First-principles data

monoclinic ordered In₀.₇₅Al₀.₂₅P [Cm, No. 8] | PBEsol | hole effective mass mh* harmonically averaged over directions: 0.183 mₑ
orthorhombic nickel germanide(100) surface, d_slab = 8.1 Å | PBE | E_surf: 1.68 J/m^2
orthorhombic ordered Mg₀.₅CdZn₀.₅SO [Amm2, No. 38], Cl at the S position (ClS) (next to 2 Zn), site fraction 1/8 | r2SCAN | computed maximum bandgap in the neighbourhood of the Fermi energy: 1.553 eV | computed gap between the highest occupied and lowest unoccupied levels: 0.000 eV
fcc palladium | r2SCAN+rVV10 | atomic volume: 14.7 Å3/atom [measured: volume 14.75 Å³/atom (diffraction)]
MgHfN2 [I-42d], (110) surface, 3.4 Å film | optB88-vdW (remark: doubtful: it includes the strain energy of another functional's geometry) | E_surf: 1.90 J/m^2
fluorite-type strontium chloride, Lu at the Sr position (LuSr), site fraction 1/16 | r2SCAN | substitution energy E_sub: 3.65 eV
monoclinic ordered PbZrSe₂.₅S₀.₅ [Pm, No. 6] | SevenNet-l3i5 (machine-learned potential) (remark: doubtful: it includes the strain energy of another functional's geometry) | E_mix (ref. PbZrS₃ and PbZrSe₃, both R3m): -4.599 meV per atom
tetragonal SnSi₂ [I4₁/amd, No. 141] | LDA | enthalpy of formation: 0.21 eV atom⁻¹
orthorhombic ZrSnSe₄(110) surface [Imma, No. 74], d_slab = 8.2 Å | PET-MAD-S 1.6 (machine-learned potential) | E_surf: 0.38 J/m^2
MgPbO2 [P4/nmm], (100) surface, 6.4 Å film | vdW-DF-cx | conduction band minimum below the vacuum level: 3.47 eV
scheelite-type CaZnF₄(001) surface, d_slab = 11.0 Å | r2SCAN | E_surf: 0.61 J/m^2
trigonal IrPd₂NiSi₂(112̄0) surface [P3m1, No. 156], d_slab = 4.0 Å | PBE | density of electronic states g(E) within roughly 0.2 eV on either side of the Fermi level: 0.734 states/eV per atom